First-principles data

When CuSb$_2$Te (P$\bar{3}$m1) is calculated with r²SCAN+D4, the bulk elastic modulus is 32 GPa.

We ran HSE06 on AcFeO$_3$ (R$\bar{3}$c) and found that its highest magnetic moment on any atom is 3.96 Bohr magnetons, its magnetization is 0.00 T and its energetic preference for ferromagnetism over the lowest-lying alternative ordering is -243 meV per magnetic atom.

We ran r²SCAN+U on NiCoO$_2$ (R$\bar{3}$m) and found that its G-modulus is 93 GPa and its Young's modulus is 242 GPa.

When a dilute solid solution of copper in K$_5$Na$_{24}$ (I$\bar{4}$3m) is calculated with r²SCAN, the ΔH$_{sol}$(Cu) is 1.26 eV, the copper solution energy E$_{sol}$ at saturation is 1.26 eV, the volume change per Cu solute atom is -52.1 Å³ and the solution enthalpy difference (at saturation minus from the element) is 0.00 eV.

In experiments on WB2 (P6/mmm), the volume is 8.03 Å³/atom (diffraction). We ran r²SCAN on WB2 (Pmmn) and found that its volume is 9.5 A^3/atom.

When the (0001) face of ilmenite-type ZnTiO$_3$ (R$\bar{3}$) is calculated with r²SCAN, the surface energy σ is 0.73 J m-2.

When Mg$_2$GaSbN$_4$ (Pc) is calculated with r²SCAN+rVV10, the magnetic moment is 0.00 μB per atom.

We ran r²SCAN on the (102) face of IrPt$_3$Si$_2$ (I$\bar{4}$2d) and found that its surface energy σ is 2.00 J m-2.

We ran r²SCAN on MoPt$_3$ (C2/m) and found that its volume is 15.2 A^3/atom.

When Ca3La2Co6 (R-3m) is calculated with PBEsol, the crystal density is 5.08 g/cm³, the E$_{hull}$ (compound itself excluded from the hull) is 47 meV/atom and the DOS at the Fermi level is 1.04 per eV per atom.

We ran r²SCAN on ZrTaGa$_4$ (I$\bar{4}$m2) and found that its magnetic moment is 0.00 μB per atom.

We ran HSE06 on RaB2O4 (R3c) and found that its calculated bandgap is 6.25 eV.

We ran vdW-DF-cx on TaSeCl (Pmn2$_1$) and found that its crystal density is 7.58 g/cm³, its E$_{hull}$ (compound itself excluded from the hull) is 25 meV/atom and its DOS at the Fermi level is 0.18 per eV per atom.

When AgZnBeAlTe$_4$ (I$\bar{4}$) is calculated with derived from a search for surface states (r²SCAN+rVV10) (remark: may differ on a face or cut of like energy), the surface-to-bulk band gap ratio (semilocal DFT) is 90 %.

When LiTlSe$_2$ (I$\bar{4}$2d) is calculated with r²SCAN, the ΔE$_f$ is -0.74 eV per atom.

When Mn3GeAs2 (P63/mmc) is calculated with r²SCAN, the crystal density is 6.27 g/cm³, the E$_{hull}$ (compound itself excluded from the hull) is 18 meV/atom, the atomization energy per atom is 3.56 eV per atom and the DOS at the Fermi level is 0.44 per eV per atom.

When magnesium replacing scandium (Mg$_{\mathrm{Sc}}$) in BiSc$_4$IrSb$_4$I$_{30}$ (P1) is calculated with the study of a defect (r²SCAN+rVV10, along one configuration coordinate), the FWHM of the defect emission band at 300 K is 0.28 eV and the HR factor of the defect is 13.2.

When Na$_3$Ca$_2$Th$_3$F$_{18}$ (I$\bar{4}$3m) is calculated with r²SCAN+rVV10, the crystal density is 5.48 g/cm³, the E$_{hull}$ (compound itself excluded from the hull) is 52 meV/atom and the atomization energy per atom is 5.66 eV per atom.

Experiment gives Y2C (R-3m) a volume of 22.71 Å³/atom (diffraction). We ran r²SCAN+rVV10 on anti-CdCl2-type Y$_2$C and found that its volume is 22.9 A^3/atom.

When YNb$_3$O$_9$ (P2$_1$) is calculated with r²SCAN, the bulk elastic modulus is 140 GPa.

We ran r²SCAN on DyGaO$_3$ (P6$_3$cm) and found that its crystal density is 7.59 g/cm³ and its E$_{hull}$ (compound itself excluded from the hull) is 39 meV/atom.

We ran r²SCAN+rVV10 on Ba$_3$ScRuAsO$_4$ (P4/nmm) and found that its bulk elastic modulus is 66 GPa.

We ran r²SCAN on the (530) face of Al$_5$AsP$_4$ (Cmc2$_1$) and found that its surface energy σ is 0.90 J m-2.

We ran r²SCAN on ZnGa2GeAsP3 (Cmc21) and found that its crystal density is 4.47 g/cm³, its E$_{hull}$ (compound itself excluded from the hull) is 9 meV/atom and its atomization energy per atom is 3.39 eV per atom.

Measurements on Bi (rhombohedral, R-3m) find a work function of 4.34 eV. When the (0001) face of rhombohedral Bi is calculated with r²SCAN+rVV10, the vacuum work function is 4.12 eV.

When the (11-20) surface of Zr3W2Si3C (P63/mcm) is calculated with r²SCAN, the vacuum work function is 4.32 eV.

When Ca$_2$LaMn$_2$O$_7$ (Cmc2$_1$) is calculated with r²SCAN (remark: the magnetic order is undecided), the magnetic moment is 0.00 μB per atom.

When GaTa$_4$Te$_8$ (R3m) is calculated with HSE06, the calculated bandgap is 0.61 eV.

We ran r²SCAN on Mg$_4$Ta$_5$C$_8$ (Immm) and found that its volume is 12.0 A^3/atom.

We ran r²SCAN+rVV10 on Rh$_2$IrS$_4$ (P$\bar{1}$) (spin polarization neglected) and found that its ΔE$_f$ is -0.48 eV per atom.

We ran r²SCAN on GdBi$_{11}$O$_{12}$(CO$_3$)(SO$_3$)$_5$ (P1) (remark: the magnetic order is undecided) and found that its highest magnetic moment on any atom is 6.89 Bohr magnetons, its magnetization is 0.12 T and its energetic preference for ferromagnetism over the lowest-lying alternative ordering is 0.0 meV per magnetic atom.

We ran r²SCAN+rVV10 on Rb$_2$GaTaSe$_3$S$_2$ (C2) and found that its ΔE$_f$ is -1.18 eV per atom.